First-principles data

Calculations on iridium disulfide (IrS$_2$) (space group Pnma, no. 62) (at the r²SCAN equilibrium geometry) with G₀W₀@r2SCAN yield a theoretical direct band gap of 1.11 eV. Experimentally, it has an optical gap of 0.9 eV (298 K). Calculations on full-Heusler LiPd$_2$Ge with PBE0 yield a T$_{Debye}$ of 351 K. In experiments on it, the Debye temperature is 244 K (from the heat capacity's T³ term, on a polycrystal). With B3LYP, we obtain for rubidium graphite (RbC$_8$) (space group Fddd, no. 70) an average volume per atom of 13.8 Å^3/atom. Calculations on Gd$_5$Si$_3$ (space group P6$_3$/mcm, no. 193) with BLYP yield a net magnetization of 4.52 μB/atom.